DFT results

rhombohedral Nb2W7C8O2 (R3m)
functional: r²SCAN
remark: the magnetic order is undecided
maximum magnetic moment on an individual atom: 0.31 μ_B
Js: 0.00 T
Fermi-level spin polarization magnitude: 1 %
FM stabilisation energy against the most favourable competing order: 0.0 meV per magnetic atom

monoclinic Ag16Cd7GaMoSi7Te8Se24 (Cm)
functional: r²SCAN+rVV10
remark: the magnetic order is undecided
maximum magnetic moment on an individual atom: 1.97 μ_B
Js: 0.00 T
FM stabilisation energy against the most favourable competing order: -1 meV per magnetic atom

orthorhombic Gd2Zr2O7 (Ama2)
functional: r²SCAN
remark: the magnetic order is undecided
maximum magnetic moment on an individual atom: 6.88 μ_B
Js: 0.00 T
FM stabilisation energy against the most favourable competing order: -2 meV per magnetic atom

orthorhombic MgMo2O5 (Cmcm)
functional: r²SCAN+U
maximum magnetic moment on an individual atom: 1.01 μ_B
Js: 0.00 T
FM stabilisation energy against the most favourable competing order: -34 meV per magnetic atom

orthorhombic Y3Co2Al3H (Amm2)
functional: r²SCAN+rVV10
maximum magnetic moment on an individual atom: 1.50 μ_B
Js: 0.14 T
Fermi-level spin polarization magnitude: 2 %
FM stabilisation energy against the most favourable competing order: 63 meV per magnetic atom

monoclinic FeVW4Se12 (Pm)
functional: r²SCAN
maximum magnetic moment on an individual atom: 1.66 μ_B
Js: 0.00 T
FM stabilisation energy against the most favourable competing order: -83 meV per magnetic atom

hexagonal Hf2Ti (P63/mmc)
functional: r²SCAN
maximum magnetic moment on an individual atom: 0.52 μ_B
Js: 0.00 T
Fermi-level spin polarization magnitude: 0.00 %
FM stabilisation energy against the most favourable competing order: -7 meV per magnetic atom

orthorhombic Sc2CoGa (Amm2)
functional: r²SCAN
remark: the magnetic order is undecided
maximum magnetic moment on an individual atom: 1.38 μ_B
Js: 0.11 T
Fermi-level spin polarization magnitude: 23 %
FM stabilisation energy against the most favourable competing order: 2 meV per magnetic atom

tetragonal MgCoCrO4 (P4122)
functional: r²SCAN
maximum magnetic moment on an individual atom: 2.70 μ_B
Js: 0.16 T
FM stabilisation energy against the most favourable competing order: -207 meV per magnetic atom

tetragonal CsKLi2Mn4As4 (P4mm)
functional: r²SCAN
maximum magnetic moment on an individual atom: 4.06 μ_B
Js: 0.00 T
FM stabilisation energy against the most favourable competing order: -385 meV per magnetic atom

Hf5FeSb2 (I4/mcm)
functional: r²SCAN
maximum magnetic moment on an individual atom: 2.52 μ_B
Js: 0.18 T
Fermi-level spin polarization magnitude: 15 %
FM stabilisation energy against the most favourable competing order: 9 meV per magnetic atom

orthorhombic KGdHfO4 (Pbcm)
functional: r²SCAN
remark: the magnetic order is undecided
maximum magnetic moment on an individual atom: 6.82 μ_B
Js: 0.00 T
FM stabilisation energy against the most favourable competing order: -2 meV per magnetic atom

tetragonal LiFe3Ir4 (P4/mmm)
functional: r²SCAN
maximum magnetic moment on an individual atom: 3.38 μ_B
Js: 0.00 T
Fermi-level spin polarization magnitude: 0.00 %
FM stabilisation energy against the most favourable competing order: -39 meV per magnetic atom

monoclinic Rb2CoTe3O12 (C2/m)
functional: r²SCAN+U
maximum magnetic moment on an individual atom: 0.95 μ_B
Js: 0.00 T
FM stabilisation energy against the most favourable competing order: -1 meV per magnetic atom

orthorhombic K2VO(P2O7) (P212121)
functional: r²SCAN+U
remark: the magnetic order is undecided
maximum magnetic moment on an individual atom: 0.71 μ_B
Js: 0.06 T
FM stabilisation energy against the most favourable competing order: 0.0 meV per magnetic atom

orthorhombic Ra2MnO3 (Pnma)
functional: r²SCAN+U
maximum magnetic moment on an individual atom: 3.87 μ_B
Js: 0.00 T
FM stabilisation energy against the most favourable competing order: -26 meV per magnetic atom

tetragonal Na18Ca2Mg20RhBi19 (P4)
functional: r²SCAN+rVV10
remark: the magnetic order is undecided
maximum magnetic moment on an individual atom: 0.14 μ_B
Js: 0.01 T
Fermi-level spin polarization magnitude: 96 %

Ba2Fe2O5 (P21)
functional: r²SCAN+U
maximum magnetic moment on an individual atom: 3.81 μ_B
Js: 0.00 T
FM stabilisation energy against the most favourable competing order: -249 meV per magnetic atom
experiment: BaFeO2.5 (monoclinic vacancy-ordered perovskite, P21/c): ordered moment 3.8 μB (for Fe, 300 K, neutron powder diffraction)

triclinic Mg8PtMo15O56 (P1)
functional: HSE
remark: the magnetic order is undecided
maximum magnetic moment on an individual atom: 0.68 μ_B
Js: 0.00 T

orthorhombic Sr2Ca3Cr2O7 (Immm)
functional: r²SCAN
maximum magnetic moment on an individual atom: 2.62 μ_B
Js: 0.00 T
FM stabilisation energy against the most favourable competing order: -330 meV per magnetic atom

trigonal Rb11Na6MoBi5Cl (P31m)
functional: r²SCAN+rVV10
remark: the magnetic order is undecided
maximum magnetic moment on an individual atom: 2.98 μ_B
Js: 0.06 T
FM stabilisation energy against the most favourable competing order: -6 meV per magnetic atom

orthorhombic Nd7ThRu8O24 (Pmm2)
functional: r²SCAN
remark: 4f moments left out; the magnetic order is undecided
maximum magnetic moment on an individual atom: 0.59 μ_B
Js: 0.07 T
Fermi-level spin polarization magnitude: 81 %
FM stabilisation energy against the most favourable competing order: -11 meV per magnetic atom

tetragonal FeAs (P4/nmm)
functional: r²SCAN
maximum magnetic moment on an individual atom: 2.84 μ_B
Js: 0.00 T
Fermi-level spin polarization magnitude: 0.00 %
FM stabilisation energy against the most favourable competing order: -86.7 meV per magnetic atom
experiment: FeAs (MnP type, Pnma): ordered moment 0.51 μB (for Fe, double-helix order)

orthorhombic Sc2Mn3Al9 (Cmcm)
functional: r²SCAN
maximum magnetic moment on an individual atom: 2.90 μ_B
Js: 0.40 T
Fermi-level spin polarization magnitude: 77 %
FM stabilisation energy against the most favourable competing order: 41 meV per magnetic atom

orthorhombic KCuNi2O6 (Cmcm)
functional: r²SCAN
remark: the magnetic order is undecided
maximum magnetic moment on an individual atom: 0.99 μ_B
Js: 0.18 T
FM stabilisation energy against the most favourable competing order: -4 meV per magnetic atom

monoclinic Mn4AlSnBi3 (Cm)
functional: r²SCAN
maximum magnetic moment on an individual atom: 4.00 μ_B
Js: 0.84 T
Fermi-level spin polarization magnitude: 15 %
FM stabilisation energy against the most favourable competing order: 16.6 meV per magnetic atom

SrZrVGeO (P4/nmm)
functional: r²SCAN
maximum magnetic moment on an individual atom: 1.38 μ_B
Js: 0.00 T
Fermi-level spin polarization magnitude: 0.00 %
FM stabilisation energy against the most favourable competing order: -61 meV per magnetic atom

tetragonal CoRh4Cd2SiB2 (P4/mbm)
functional: r²SCAN
maximum magnetic moment on an individual atom: 0.64 μ_B
Js: 0.04 T
Fermi-level spin polarization magnitude: 18 %
FM stabilisation energy against the most favourable competing order: 4 meV per magnetic atom

trigonal Sc27GeN24 (P3m1)
functional: r²SCAN
remark: the magnetic order is undecided
maximum magnetic moment on an individual atom: 0.13 μ_B
Js: 0.02 T
Fermi-level spin polarization magnitude: 15 %

hexagonal Ba2CoRuO6 (P63/mmc)
functional: r²SCAN
maximum magnetic moment on an individual atom: 2.72 μ_B
Js: 0.00 T
FM stabilisation energy against the most favourable competing order: -98 meV per magnetic atom

hexagonal Lu2Co3Ga (P63/mmc)
functional: r²SCAN
maximum magnetic moment on an individual atom: 1.66 μ_B
Js: 0.48 T
Fermi-level spin polarization magnitude: 56 %
FM stabilisation energy against the most favourable competing order: 6 meV per magnetic atom

tetragonal Zr2CuBi3 (P-4m2)
functional: r²SCAN+rVV10
remark: the magnetic order is undecided
maximum magnetic moment on an individual atom: 0.06 μ_B
Js: 0.02 T
Fermi-level spin polarization magnitude: 17 %
FM stabilisation energy against the most favourable competing order: 1 meV per magnetic atom